Calculated properties

Ni₄N (Pm3̄m) by r²SCAN -> ρ_calc 8.16 g/cc
NH₄I₇ (R3m) by r²SCAN -> r2SCAN electronic dielectric constant 7.19
ZrBr (P6̄m2) by r2SCAN+rVV10 -> net magnetic moment μ 0.00 μB/atom
Zr₃O (R3̄c) by r²SCAN -> mean atomic volume 18.0 Å³ per atom [expt.: volume = 17.83 Å³/atom (diffraction)]
MnAlBr5 (C2/c) by r2SCAN+U+rVV10 -> net magnetic moment μ 0.00 μB/atom
CsC₈P (P2₁/m) by a learned potential, on a structure that the potential relaxed and DFT didn't -> mean atomic volume of the structure optimised with a machine-learned potential and not with DFT 15.32 Å³ per atom, ΔEf with both energy and relaxation from an ML potential instead of DFT -0.014 eV atom⁻¹, MLP-predicted formation energy with respect to competing phases for a structure relaxed by the MLP only, without DFT 100 meV per atom
Lu₂CuO₄ (I4/mmm) by r²SCAN -> calculated band gap 0.37 eV
Sc₂Ni₃As (P6₃/mmc) by r²SCAN -> mean atomic volume 14.0 Å³ per atom
RbPbI3 (Pnma) by HSE -> calculated band gap 3.18 eV
EuFe4Al8 (I4/mmm) by r²SCAN -> ρ_calc 5.06 g/cc, formation energy ΔEcp relative to the most competing phases -27 meV per atom, cohesive energy Ec 4.13 eV atom⁻¹, Fermi-level density of states 0.57 per eV per atom
Be₂(BO₃)(HF₂) (C2) by HSE -> calculated band gap 8.32 eV
Ni2Mn3F10 (C2/m) by r2SCAN+U -> ΔHf -2.65 eV atom⁻¹
Th₆RuSi₂ (I4/mcm) by r²SCAN -> ΔHf -0.46 eV atom⁻¹
Cs2BiInI6 (I4/m) by r²SCAN -> mean atomic volume 49.2 Å³ per atom
RbCuHfS3 (Cmcm) by r²SCAN -> ρ_calc 5.24 g/cc, formation energy ΔEcp relative to the most competing phases -98 meV per atom, cohesive energy Ec 4.80 eV atom⁻¹
AgInSiS₄ (I4̄) by r2SCAN+rVV10 -> ΔHf -0.65 eV atom⁻¹
IrTeBr (F4̄3m) by optB86b-vdW -> ΔHf -0.18 eV atom⁻¹
CaAlSi (C2/m) by r²SCAN -> mean atomic volume 23.6 Å³ per atom
CrS (R3̄) by r2SCAN+rVV10 -> ρ_calc 3.68 g/cc, formation energy ΔEcp relative to the most competing phases 135 meV per atom, cohesive energy Ec 4.18 eV atom⁻¹ [expt.: CrS (monoclinic, C2/c): density = 4.14 g/cm³; CrS (phase not stated): cohesive energy = 824 kJ/mol (heats of formation)]
Na₂S (P4/nmm) by r²SCAN -> ρ_calc 1.99 g/cc, formation energy ΔEcp relative to the most competing phases 78 meV per atom, cohesive energy Ec 2.90 eV atom⁻¹ [expt.: Na2S (C1, Fm-3m): density = 1.856 g/cm³; Na2S (Fm-3m): cohesive energy = 208 kcal/mol, or 3.01 eV per atom (298 K)]
OsO₂ (Pbcn) by GGA-PBEsol -> net magnetic moment μ 0.00 μB/atom
BaAcScHfO6 (R3) by r²SCAN -> mean atomic volume 14.2 Å³ per atom
SrBeSi₂N₄ (P6̄2c) by evGW0 -> calculated band gap 4.91 eV
CsCrF₄ (P4/mmm) by HSE -> HSE06 band gap reduction on ferromagnetic spin alignment 0.96 eV, HSE06 band gap Eg for ferromagnetic ordering 3.93 eV
MoRhGe (P-62m) by r²SCAN -> ρ_calc 10.11 g/cc, cohesive energy Ec 5.20 eV atom⁻¹, Fermi-level density of states 0.158 per eV per atom
RbWTe₃ (P6₃/mmc) by r²SCAN -> ΔHf -0.33 eV atom⁻¹
VO(OH) (Pmn2₁) by r²SCAN -> ρ_calc 4.27 g/cc, formation energy ΔEcp relative to the most competing phases 12 meV per atom, cohesive energy Ec 5.23 eV atom⁻¹ [expt.: VO(OH) (montroseite, Pnma): density = 4 g/cm³]
CsCdClF₂ (P4/mmm) by r²SCAN -> ΔHf -2.33 eV atom⁻¹
BaCaCo2O5 (P4mm) by r2SCAN+U -> mean atomic volume 12.4 Å³ per atom
Ca₂CrO₃ (Immm) by HSE -> calculated band gap 2.69 eV
Li3Rh3O8 (R-3m) by r²SCAN -> mean atomic volume 10.6 Å³ per atom
KLiCrO₄ (I222) by r²SCAN -> ρ_calc 2.46 g/cc, formation energy ΔEcp relative to the most competing phases 74 meV per atom, cohesive energy Ec 4.55 eV atom⁻¹